First-principles data

| Crystal | Symmetry | experimental value | Method | Remark | Formation energy [eV/atom] |
|---|---|---|---|---|---|
| ordered Mg₀.₂Cd₀.₂Zn₀.₆S | R3m, No. 160 | - | GGA-PBEsol | - | -0.87 |
| ordered BiSbSe₁.₅Te₁.₅ | Cm, No. 8 | - | PET-OMat-S+D3(BJ) (machine-learned potential) | - | -0.24 |
| Sn₃InAu | Cc, No. 9 | - | GGA-PBE | - | -0.08 |
| ordered GaSe₀.₅S₀.₅ | R3m, No. 160 | - | PBEsol+D3(BJ) | - | -0.64 |
| Pb₂CGe | R3m, No. 160 | - | PET-OMat-S (machine-learned potential) | - | 0.44 |
| AuAg₂Br₃ | P3̄m1, No. 164 | - | GGA-PBE | doubtful: it includes the strain energy of another functional's geometry | -0.18 |
| ordered CdSe₀.₂Te₀.₈ | I4/mmm, No. 139 | - | revTPSS | doubtful: it includes the strain energy of another functional's geometry | -0.29 |
| LuAuCs₂I₆ | P4/mmm, No. 123 | - | r2SCAN meta-GGA | - | -1.43 |
| HfVO4 | P4/mmm | - | GGA-PBEsol | - | -2.82 |
| tin monophosphide (SnP) | F4̄3m, No. 216 | - | GGA-PBEsol | - | 0.24 |
| AgBiPI | R3m | - | GGA-PBEsol | - | -0.09 |
| CuCo | R3̄m, No. 166 | - | r2SCAN meta-GGA | doubtful: it includes the strain energy of another functional's geometry | 0.11 |
| ReWSe₂Te₂ | P6̄m2, No. 187 | - | GGA-PBE | doubtful: it includes the strain energy of another functional's geometry | -0.14 |
| antimony selenide (Sb₂Se₃) | C2/m, No. 12 | Sb2Se3 (Pnma): formation enthalpy -128 kJ/mol (at 298.15 K, by direct synthesis calorimetry) | GGA-PBEsol | doubtful: it includes the strain energy of another functional's geometry | -0.22 |
| Al₂ScInO₆ | P2₁/c, No. 14 | - | SevenNet-0+D3(BJ) (machine-learned potential) | - | -2.72 |
| Pd₂RuCo₂Si₅ | P4mm, No. 99 | - | TPSS | doubtful: it includes the strain energy of another functional's geometry | -0.42 |
| AlCuAg | R3m, No. 160 | - | GGA-PBE | - | -0.04 |
| VTi₂ZrC₄ | Pmmm, No. 47 | - | GGA-PBE | - | -0.73 |
| MgGe₂Sn₃O₆ | P4mm, No. 99 | - | r2SCAN meta-GGA | doubtful: it includes the strain energy of another functional's geometry | -1.46 |
| InScYN₃ | Imm2, No. 44 | - | GGA-PBEsol | - | -1.23 |
| ordered SnS₀.₅Te₀.₅ | P4/mmm, No. 123 | - | GGA-PBE | - | -0.26 |
| ordered GeS₀.₅Se₀.₅ | Pmn2₁, No. 31 | - | rev-vdW-DF2 | - | -0.32 |
| SnIn₂Ca | P4/mmm, No. 123 | - | GGA-PBEsol | - | -0.41 |
| In2Ga2N3Sb | P3m1 | - | rev-vdW-DF2 | - | -0.13 |
| CuNiCl4 | Cmmm | - | GGA-PBEsol | - | -0.58 |
| MoTiS₂Se₂ | P3m1, No. 156 | - | DFT-LDA | - | -1.08 |
| InGaAs2 | P4/mmm | - | r2SCAN meta-GGA | - | 0.19 |
| RbAu4Ga6 | P-6m2 | - | vdW-DF | doubtful: it includes the strain energy of another functional's geometry | -0.19 |
| MgTi | R3̄m, No. 166 | - | PET-MAD-S 1.6 (machine-learned potential) | - | 0.23 |
| BaAgMnF6 | Cc | - | PBE+U | - | -2.92 |
| ScGaGeO | R-3m | - | r2SCAN meta-GGA | - | -1.41 |
| Al₅Cu₄Pt | C2/m, No. 12 | - | DFT-LDA | doubtful: it includes the strain energy of another functional's geometry | -0.39 |